Simulation summary

Formula & Space group & System & Theory & Atomic volume [Å3/atom] & measured \\
\hline
Cu2Sb & P4/nmm & -1% uniaxial strain along [110] & DFT (r2SCAN) & 16.1 & unstrained Cu2Sb (P4/nmm): volume 16.28 Å³/atom (diffraction) \\